## Pb$_2$Se$_3$ in P$\bar{3}$m1, no. 164
optB86b-vdW results
volume: 28 Å³ per atom

## MgAl2Te4 in I-4
r2SCAN+rVV10 results
volume: 32 Å³ per atom

## CoAl$_2$ in Fd$\bar{3}$m, no. 227
r2SCAN results
volume: 13 Å³ per atom

## TiVGaC in P6$_3$mc, no. 186
r2SCAN results
volume: 13 Å³ per atom

## ordered MgSiAs$_{0.5}$P$_{1.5}$ in C2, no. 5
r2SCAN results
volume: 21 Å³ per atom

## Na$_3$LaO$_3$ in P$\bar{3}$1m, no. 162
HSE06 results
volume: 16 Å³ per atom

## Sb$_2$TeI in R$\bar{3}$m, no. 166
r2SCAN+rVV10 results
volume: 36 Å³ per atom

## Zn4Se3S in R3m
r2SCAN+rVV10 results
volume: 22 Å³ per atom

## Zr$_4$Zn$_2$O in C2/m, no. 12
PBEsol results
volume: 17 Å³ per atom

## Ba$_2$Co(SeO$_3$)$_3$ in P$\bar{1}$, no. 2
r2SCAN+U results
volume: 17 Å³ per atom

## rorisite (CaClF) in P4/nmm
r2SCAN results
volume: 17 Å³ per atom
measured: volume 17.23 Å³/atom (diffraction)

## KY(SeO$_3$)$_2$ in Pnma, no. 62
r2SCAN results
volume: 17 Å³ per atom
measured: volume 16.55 Å³/atom (298 K, diffraction)

## BaLaMgRuO6 in Cm
r2SCAN results
volume: 13 Å³ per atom

## CdC$_6$O$_2$N$_{10}$H$_8$ in Fdd2, no. 43
r2SCAN+rVV10 results
volume: 11 Å³ per atom
measured: volume 11.56 Å³/atom (293 K, diffraction)

## Y$_2$Ni$_4$AlSi$_3$ in P$\bar{4}$m2, no. 115
r2SCAN results
volume: 15 Å³ per atom

## Sb(N$_3$)Cl$_4$ in P2$_1$/c, no. 14
r2SCAN+rVV10 results
volume: 22 Å³ per atom

## LaSeF (lanthanum fluoride selenide) in P6$_3$/mmc, no. 194
r2SCAN results
volume: 21 Å³ per atom

## Bi$_4$O$_7$ in P$\bar{1}$, no. 2
r2SCAN results
volume: 16 Å³ per atom
measured: volume 15.47 Å³/atom (diffraction)

## Th$_3$In in Pm$\bar{3}$m, no. 221
r2SCAN results
volume: 30 Å³ per atom

## K2Ta15O32 in R-3
r2SCAN results
volume: 13 Å³ per atom

## FeCo$_5$Ga$_2$ in P4/mmm, no. 123
r2SCAN results
volume: 12 Å³ per atom

## Sc$_4$O in Cmce, no. 64
PBEsol results
volume: 19 Å³ per atom

## FeCo$_6$ in C2/m, no. 12
r2SCAN+rVV10 results
volume: 11 Å³ per atom

## Ag2Al2Te3S in C2
r2SCAN results
volume: 28 Å³ per atom

## Sc$_2$TaC$_2$ in P$\bar{3}$m1, no. 164
r2SCAN results
volume: 14 Å³ per atom

## Bi$_2$Te$_3$ (bismuth telluride) in R$\bar{3}$m, no. 166
HSE06+D3 results
volume: 32 Å³ per atom
measured: volume 33.95 Å³/atom (diffraction)

## monazite-type bismuth phosphate in P2$_1$/c, no. 14
r2SCAN results
volume: 12 Å³ per atom
measured: BiPO4 (P21/m): volume 13.44 Å³/atom (diffraction)

## Ti$_3$SnO in Pm$\bar{3}$m, no. 221
r2SCAN+rVV10 results
volume: 15 Å³ per atom

## Fe$_2$Rh$_5$Ge in Pbam, no. 55
r2SCAN results
volume: 14 Å³ per atom

## Sc7Ni2Te2 in Imm2
r2SCAN+rVV10 results
volume: 21 Å³ per atom

## HfZr3 in P-6m2
r2SCAN results
volume: 23 Å³ per atom

## Cu2Al2Te3S in C2
r2SCAN results
volume: 25 Å³ per atom